Cd<sub>4</sub>SnS<sub>3</sub>Se<sub>2</sub> (R3m)
functional: PET-OMAD-S (machine-learned potential)
remark: without LO-TO splitting
highest optical phonon frequency at Γ: 275 cm^-1

MnCr2SiSe6 (R3)
functional: MS-PBEl
highest spin moment of any atom: 4.356 Bohr magnetons

AlPtZr (P-62m), -1% uniaxial strain parallel to [1-100]
functional: DFT (PBEsol)
volume per atom: 17.4 A^3/atom

BeSiN<sub>2</sub> (P3m1)
functional: PET-OMAD-S (machine-learned potential)
volume per atom: 8.4 A^3/atom
measured: BeSiN2 (Pna21): volume 8.36 Å³/atom (diffraction)

Cr<sub>2</sub>Ti<sub>3</sub>C<sub>2</sub>N<sub>3</sub> (I4mm), at 8 GPa
functional: vdW-DF2
remark: doubtful
volume per atom: 9.7 A^3/atom

GeSe2 (P41212), +4.5% shear strain between [100] and [001]
functional: HSE06 hybrid DFT
calculated E<sub>gap</sub>: 1.96 eV
measured: unstrained GeSe2 (P21/c): band gap 2.74 eV (at an unstated temperature)

GaNiPdAg (Pmmm)
functional: DFT (PBEsol)
remark: doubtful: it relaxed to a cell whose proportions differ from the given one's by over 8%
volume per atom: 13.8 A^3/atom

AgC6F5 (Cmcm), +3.38% shear strain between [001] and [100]
functional: DFT-LDA
electron effective mass: 1.42 mₑ